First-principles data

crystal & space group & system & experiment & functional & remark & result \\
\hline
Cd$_5$S$_2$Se$_2$Te$_2$Zn & Cm & - & - & rev-vdW-DF2 & - & hole mass (harmonic mean over directions) 0.159 m_e; energy of mixing from Cd5ZnSe4Te2 and Cd5ZnS4Te2 in the Cm structure -1.010 meV/atom \\
HgSbP & P3m1 & - & - & PET-OMAD-S (machine-learned potential) & - & shear modulus (Hill average) 14.32 GPa; Young's modulus (Hill average) 38.68 GPa; elastic constant C11 76.19 GPa; elastic constant C12 33.24 GPa; elastic constant C13 35.49 GPa; elastic constant C33 43.85 GPa \\
C$_4$Si$_2$TiV & Pm & - & - & r²SCAN & - & mean distance from Si to its 4 nearest neighbours 1.894 Å; mean distance from V to its 4 nearest neighbours 1.950 Å \\
Mg$_5$STe$_4$ & R3m & - & - & HSE03+SOC & - & calculated smallest direct gap 2.259 eV \\
Ni5Sn & C2/m & - & - & HSE & - & calculated band gap 0.00 eV \\
SrSnSe2 & R-3m & - & - & HSE & doubtful: it includes the strain energy of another functional's geometry & formation energy -1.28 eV/atom \\
orthorhombic S$_2$Si & - & +3% strain applied along the [100] axis & unstrained S2Si (bulk chain structure of edge-sharing tetrahedra, Ibam): highest zone-centre phonon 630 cm⁻¹ (Raman) & HSE06+D3 & without LO-TO splitting & highest zone-center phonon 637 cm-1 \\
N$_2$SrTi & I$\bar{4}$2d & - & - & PET-OMat-S (machine-learned potential) & - & volume 16.0 Å³/atom \\
Al$_5$Nb$_3$ & Pmmm & - & - & TPSS & - & density of states within about 0.2 eV of the Fermi level 0.545 states/eV per atom \\
Ga2Al3PSb4 & R3m & - & - & B3LYP & - & calculated smallest direct gap 0.872 eV \\
Pd$_2$Ta$_5$Zn$_4$Zr & I4/mmm & - & - & r²SCAN & - & volume 16.5 Å³/atom \\
Cs$_2$F$_6$Ti & Fm$\bar{3}$m & - & - & SCAN & - & onset of strong absorption (10 per μm) 5.751 eV; reflectance at 589 nm 5.081 %; refractive index at 589 nm 1.582; extinction coefficient at 589 nm 0.000; refractive index at 193 nm 0.603; extinction coefficient at 193 nm 0.988 \\
Cd$_6$STe$_5$ & C222 & - & - & Stillinger-Weber (force field) & - & bulk modulus 45 GPa \\
Ga$_2$Se$_3$ & I4$_1$md & - & Ga2Se3 (Cc): volume 24.56 Å³/atom (diffraction) & HSE & - & volume 28.4 Å³/atom \\
Re$_2$SSe$_3$ & P$\bar{3}$m1 & - & - & LDA (VWN) & - & density of states within about 0.4 eV of the Fermi level 0.632 states/eV per atom \\
AlPtSi & P4/nmm & in the PtGaSi lattice & - & r²SCAN & - & resistivity from phonons at 300 K (in the basal plane) 12.08 μΩ cm; resistivity from phonons at 300 K (along c) 19.34 μΩ cm; electron-phonon coupling constant λ 0.566; electrons' mean free path at 300 K 9.457 nm \\